Calculated properties

[RPBE] Al11Ga [Amm2]: enthalpy of formation = 0.0 eV per atom
[PET-OMat-S (machine-learned potential)] InBN2 [Pmmn] (remark: doubtful: it includes the strain energy of another functional's geometry): enthalpy of formation = 0.0 eV per atom
[MACE-MPA-0 (machine-learned potential)] LuSi2TaO8 [I-4]: enthalpy of formation = -3.1 eV per atom
[SevenNet-0 (machine-learned potential)] Zr10Al3Sn3 [P-62m]: enthalpy of formation = -0.5 eV per atom
[GGA-PBEsol] PtGe [P63/mmc]: enthalpy of formation = -0.5 eV per atom; vs observed: PtGe (Pnma): formation enthalpy = -90.79 kJ/mol, or -0.4705 eV/atom (direct synthesis calorimetry)
[PET-OMat-S (machine-learned potential)] CoPt5Mn6 [Pmmm]: enthalpy of formation = -0.3 eV per atom
[revPBE] GaAl2Au3S6 [Cm]: enthalpy of formation = -0.4 eV per atom
[SevenNet-0 (machine-learned potential)] NbLi2PO6 [R3]: enthalpy of formation = -2.2 eV per atom